Crystal	Space group	expt.	Theory	Formation energy [eV/atom]
KHgCd	Imm2	-	r2SCAN	-0.20
BaSiO4H2	Fdd2, orthorhombic	-	PBE	-2.25
VNaO3	C2/m, monoclinic	VNaO3 (C2/c): formation enthalpy -1148 kJ/mol, or -2.379 eV/atom (298 K, Barin's thermochemical tables)	r2SCAN	-2.46
Al5AuGd3	P-62m, hexagonal	-	r2SCAN	-0.60
TlCsF2	R-3m, rhombohedral	-	HSE06	-2.19
Bi2Rh5Mg2Lu	R-3m, rhombohedral	-	r2SCAN	-0.46
NpUSe5	P42mc, tetragonal	-	r2SCAN	-1.41
CaI2	P-3m1, trigonal	formation enthalpy -127.8 kcal/mol	PBE	-1.65
Cu2MgLa2	P4/mbm, tetragonal	-	r2SCAN	-0.18
KCuMoS4	P4/nbm	-	r2SCAN	-0.83
SrPt2Al2	P4/nmm	-	r2SCAN	-1.06
V4SrO9	P4/n, tetragonal	-	r²SCAN+U	-2.65
Fe2USiC	Cmcm, orthorhombic	-	r2SCAN	-0.30
AlNaSiS4	I-4, tetragonal	-	PBE	-0.98
AlO3H3	R3c, rhombohedral	AlO3H3 (amorphous): formation enthalpy -305 kcal/mol, or -1.89 eV/atom (298 K)	r2SCAN	-1.86
MgScSi	Cmcm, orthorhombic	-	r2SCAN	-0.46